Computed values

(11-20) hexagonal GaP surface, film 11.5 angstroms in thickness | HSE06@PBE | calculated direct band gap: 2.429 eV; vs measured: GaP (wurtzite, P63mc): band gap = 2.13 eV (nanostructure, 4 K)
BiSb3S3Te3 in Cm, sheet, 2 layers | HSE06@PBE | calculated direct band gap: 0.711 eV
tetragonal HfO2 | DFT-PBE | calculated direct band gap: 4.807 eV; vs measured: HfO2 (monoclinic, P21/c): smallest direct gap = 5.61 eV (powder, 300 K, diffuse reflectance)
(110) B3 AlSb surface, film 13.1 angstroms in thickness | r2SCAN+rVV10 | calculated direct band gap: 1.457 eV; vs measured: bulk AlSb (F-43m): smallest direct gap = 2.21 eV (298 K)
(10-10) hexagonal-diamond Ge surface in P63/mmc, hydrogen-terminated film, 13.9 Å thick | hybrid DFT (HSE06) | calculated direct band gap: 1.252 eV
(11-20) layered hexagonal AlN surface in P63/mmc, film 9.9 angstroms in thickness | DFT-PBE | calculated direct band gap: 1.983 eV; vs measured: AlN (F-43m): smallest direct gap = 5.93 eV (film, spectroscopic ellipsometry)
α-GeSe in Pnma, sheet, 4L | HSE06@PBE | calculated direct band gap: 1.405 eV; vs measured: GeSe (Pnma): smallest direct gap = 1.52 eV (nanostructure, 4 layers, diffuse reflectance)
In3AlAs4 in Cm | HSE06@PBE | calculated direct band gap: 1.013 eV